DFT-PBEsol run on Bi2 O2 Se1 (I4/mmm, tetragonal) finished: length of lattice vector a = 3.874 Å, unit-cell edge length c = 12.15 Å, D_calc = 9.632 g/cm3, avg. NN distance r_NN = 2.504 Å; vs lab value: a = 3.88, c = 12.16 Å (tetragonal layered)